Q: What does PBEsol give for KCuTe (P6_3/mmc) (remark: without LO-TO splitting)?
A: The top optical phonon is 186 cm-1.

Task: estimate the r2SCAN result for beta-trisilicon tetranitride (uniaxial strain ε = +2% along [0001]).
Answer: lowest optical phonon at the zone centre (negative if imaginary) 181.0 cm⁻¹, mean lattice thermal conductivity at 300 K 194.1 W/(m K), lattice thermal conductivity across the c axis at 300 K 133.4 W/(m K), lattice thermal conductivity along the c axis at 300 K 315.4 W/(m K) and mean lattice thermal conductivity at 300 K with a single isotope of each element 204.2 W/(m K)
In experiments on unstrained Si3N4 (P63/m), the thermal conductivity is 30 W/(m K) (ceramic, hot-pressed with sintering aids) and the thermal conductivity is 69 W/(m K) (in the basal plane, 300 K). In experiments on unstrained Si3N4 (β, P63/m), the thermal conductivity is 180 W/(m K) (single crystal, along c, single grain within a sintered ceramic, thermoreflectance microscopy).

Task: estimate the r2SCAN result for MgS (F-43m).
Answer: Poisson's ratio (Hill average) 0.342, longitudinal speed of sound in a polycrystal 6.582 km/s, transverse speed of sound in a polycrystal 3.224 km/s and elastic Debye temperature 381.4 K

Q: What does PBEsol give for LiCaBi (P6_3mc)?
A: The hole mass (harmonic mean over directions) is 0.563 m_e, the shear modulus (Hill average) is 9.94 GPa, the Young's modulus (Hill average) is 26.44 GPa, the elastic constant C11 is 48.16 GPa and the elastic constant C12 is 16.31 GPa.

Q: What does PBEsol give for TaIrGa5 (P4/mmm)?
A: The lowest optical phonon at the zone centre (negative if imaginary) is 35.18 cm⁻¹.

Q: What does BEEF-vdW give for CuAgIn2Se2Te2 (P1) (remark: without LO-TO splitting)?
A: The top optical phonon is 182 cm-1.

Task: estimate the PET-OMAD-S (machine-learned potential) result for Nb5WSn2 (P-4m2).
Answer: elastic constant C44 50.12 GPa, Poisson's ratio (Hill average) 0.338, longitudinal speed of sound in a polycrystal 4.939 km/s, transverse speed of sound in a polycrystal 2.446 km/s and elastic Debye temperature 312.7 K

Q: What does r2SCAN give for CuGePS (R3m) ([1-100], [11-20] shear strain component = +3.38%)?
A: The lowest optical phonon at the zone centre (negative if imaginary) is 76.40 cm⁻¹.

Q: What does rigid-ion Morse (force field) give for MgAl2O4 spinel (Fd-3m) (+1.6% uniaxial strain along [110])?
A: The energy relative to the unstrained cell is 1.583 meV/atom and the uniaxial stress, positive in tension is 3.332 GPa.

Task: estimate the PBEsol+D3(BJ)-ATM result for GaAlBP3 (Imm2).
Answer: energy of formation -0.24 eV/atom

Q: What does r2SCAN+D3(BJ)-ATM give for AgCdGaSe3 (Cm)?
A: The calculated band gap is 0.30 eV.

Task: estimate the SevenNet-0 (machine-learned potential) result for antifluorite dilithium telluride (-1.5% (001) biaxial strain, out-of-plane dimension fixed) (remark: without LO-TO splitting).
Answer: top optical phonon 248 cm-1

Q: What does PBEsol give for Nb3Au2 (I4/mmm) (-2.4% biaxial strain in the (001) plane) (remark: without LO-TO splitting)?
A: The top optical phonon is 252 cm-1.

Task: estimate the r2SCAN+rVV10 result for Sc2MnRu2Sn (C2/m).
Answer: calculated band gap 0.00 eV

Q: What does mBEEF give for Ba2GaNbO6 (Fm-3m) (remark: doubtful)?
A: The mean electron mass is 1.81 m_e.

Q: What does PET-MAD-S 1.6 (machine-learned potential) give for Mg4CdZnS6 (P2/m)?
A: The bulk modulus is 83 GPa.

Q: What does SOGGA11 give for ordered MgSe0.5Te0.5 (R-3m) (+1% [1-100] uniaxial strain, lateral dimensions fixed)?
A: The lowest optical phonon at the zone centre (negative if imaginary) is 84.98 cm⁻¹.

Task: estimate the r2SCAN result for KRhF6 (R-3) (15 GPa).
Answer: lowest optical phonon at the zone centre (negative if imaginary) -341.0 cm⁻¹

Q: What does PET-OMat-S (machine-learned potential) give for MgTlBiCl6 (P312)?
A: The bulk modulus is 16 GPa.

Task: estimate the PBEsol result for InGaPBi (P3m1).
Answer: volume 28.3 Å³/atom

Q: What does PET-OMat-S (machine-learned potential) give for RbNa2TaSe4 (I-42m)?
A: The energy of formation is -1.05 eV/atom.

Q: What does PBEsol give for MgY4Se7 (Cm)?
A: The shortest distance from Mg to its first shell of neighbours is 2.661 Å and the longest distance from Mg to its first shell of neighbours is 2.754 Å.

Task: estimate the PBEsol result for Sr2RhAl (R3m).
Answer: volume 32.0 Å³/atom

Q: What does PBEsol give for ordered In0.5Ga0.5P0.5As0.5 (Pmm2) (uniaxial strain ε = -1.2% along [001])?
A: The volume is 23.8 Å³/atom.

Task: estimate the PET-OMAD-S+D3(BJ) (machine-learned potential) result for H4SnP2F2 (C2/m) (-3% (001) biaxial strain, out-of-plane dimension fixed).
Answer: energy relative to the unstrained cell 6.614 meV/atom and mean in-plane stress, positive in tension -2.841 GPa

Task: estimate the vdW-DF result for delafossite LaCuO2 (R-3m).
Answer: calculated band gap 2.72 eV

Q: What does r2SCAN+D3(BJ) give for NO2 (P-1) (remark: doubtful: two programs disagree under rVV10)?
A: The volume is 12.9 Å³/atom.
Measurements on NO2 (P21/c) find a volume of 13.54 Å³/atom (228 K, diffraction).

Task: estimate the MACE-MPA-0 (machine-learned potential) result for BaMgSe2 (P6_3/mmc).
Answer: volume 28.2 Å³/atom

Task: estimate the Stillinger-Weber (force field) result for ordered ZnS0.25Se0.25Te0.5 (Cm) (+3% [010] uniaxial strain, lateral dimensions fixed) (remark: without LO-TO splitting).
Answer: top optical phonon 397 cm-1

Q: What does PET-OMat-S (machine-learned potential) give for Ca2NiPtN (P4/mmm)?
A: The energy of formation is -0.73 eV/atom.

Q: What does HSE06 give for RbNaZnS2 (C2/c) ([010], [100] shear strain component = +1.8%)?
A: The calculated smallest direct gap is 3.445 eV.

Q: What does r2SCAN give for In2GaPSb2 (I-4m2)?
A: The lattice constant a is 4.378 Å, the lattice constant c is 18.65 Å, the density is 5.332 g/cm³ and the mean distance to the nearest neighbour is 2.632 Å.